Calculated properties

Compound & Symmetry & System & Theory & Remark & Ionization potential [eV] & lab value \\
\hline
Ga3AsN2 & Cmc21 & (110) surface, 10.3 Å film & DFT (LDA) & - & 5.56 & - \\
BN & Fmm2 & 2D sheet, 3-layer & HSE03 & - & 6.37 & - \\
Sn3S2Se4 & - & sheet & DFT-HSE06 & doubtful & 6.75 & - \\
SiSSe & P3m1 & 2D sheet, 2-layer & HSE03 & doubtful & 5.77 & - \\
Al$_2$Se$_3$ & Cc & (010)-oriented surface, 6.7 Å slab & SCAN & - & 6.15 & - \\
monoclinic GaAlO$_3$ & C2/m & (001)-oriented surface, 5.5 Å slab & HSE06@PBE & - & 8.32 & - \\
BSbO$_4$ & I-4 & (100)-oriented surface, 7.2 Å slab & DFT-r2SCAN & - & 6.85 & - \\
ZrSeTe & R3m & 2D sheet, 1L nanosheet & PW91 & doubtful & 5.59 & - \\
Sb$_2$Te$_2$Se & - & 2D sheet & DFT (LDA) & doubtful & 5.28 & - \\
hexagonal diamond Si & - & (10-10)-oriented surface, 10.0-Å-thick slab passivated with hydrogen & DFT (LDA) & - & 4.54 & - \\
SiGe & P3m1 & (11-20)-oriented surface, 4.0-Å-thick slab passivated with hydrogen & DFT (LDA) & - & 5.16 & - \\
In2GaP2Sb & P3m1 & (11-20) surface, 8.5 Å film & DFT-r2SCAN & - & 5.07 & - \\
monoclinic NaOH & P21/m & (010) surface, 5.1 Å film & SCAN & - & 4.46 & - \\
CdHg2Te3 & Imm2 & (010) surface, 20.7 Å film & DFT-PBEsol & - & 5.00 & - \\
vacancy-ordered double perovskite Cs$_2$PtBr$_6$ & - & (110)-oriented surface, 3.8 Å slab & DFT-PBEsol & - & 6.26 & - \\
GaAl$_4$P$_4$As & Cm & (010)-oriented surface, 7.9 Å slab & HSE06@PBE & - & 6.06 & - \\
In2AsSb & P3m1 & (11-20) surface, 8.9 Å film & DFT-HSE06 & - & 5.26 & - \\
BiSb$_3$S$_3$Te$_3$ & - & 2D sheet & WC & doubtful & 5.40 & - \\
antifluorite Li$_2$Te & Fm-3m & (110)-oriented surface, 11.5 Å slab & DFT-PBE & - & 5.10 & - \\
LiAlO2 & P41212 & (001) surface, 9.4 Å film & HSE06@PBE & - & 7.65 & - \\
Mo$_2$SSe$_3$ & P2$_1$/m & 2D sheet, 1L nanosheet & optB86b-vdW & doubtful & 5.45 & - \\
zinc-blende GaN & F-43m & (110)-oriented surface, 15.9 Å slab & DFT-PBEsol & - & 5.82 & GaN (P63mc): ionisation energy 7.5 eV (p-type; sum of electron affinity and band gap) \\
InGaPAs & Pm & (010)-oriented surface, 6.1 Å slab & DFT-PBEsol & - & 5.22 & - \\
AlN & - & (10-10)-oriented surface, 13.5 Å slab & PW91 & - & 5.69 & AlN (P63mc): ionisation energy 9.5 eV (air-exposed epitaxial film, unchanged after sputter and anneal, synchrotron ARUPS) \\
Ge$_2$SSe & P2$_1$/m & 2D sheet, 1L nanosheet & HSE06@PBE & - & 4.82 & Ge2SSe (alloy, Pnma): ionisation energy 5.6 eV (XPS) \\
Be$_3$ZnO$_4$ & Amm2 & (010)-oriented surface, 6.8 Å slab & DFT-PBE & - & 4.38 & - \\
diaspore (HAlO2) & Pnma & (110) surface, 4.1 Å film & DFT-PBEsol & - & 6.63 & - \\
ZrTiO4 & I-4m2 & (100) surface, 5.8 Å film & HSEsol & - & 7.74 & - \\
ZnGeN$_2$ & R3m & (11-20)-oriented surface, 9.7 Å slab & LDA+U & - & 5.88 & - \\
CrBr$_3$ & R-3 & 2D sheet, 3-layer & DFT-PBE & - & 6.17 & - \\
InGaMgO$_4$ & R3m & (11-20)-oriented surface, 6.8 Å slab & DFT (LDA) & - & 6.31 & - \\
Sc$_4$SeS$_5$ & - & neutral S vacancy (VS) (site 3 of 5) in a sheet, 30-atom supercell & optB88-vdW & doubtful & 5.36 & - \\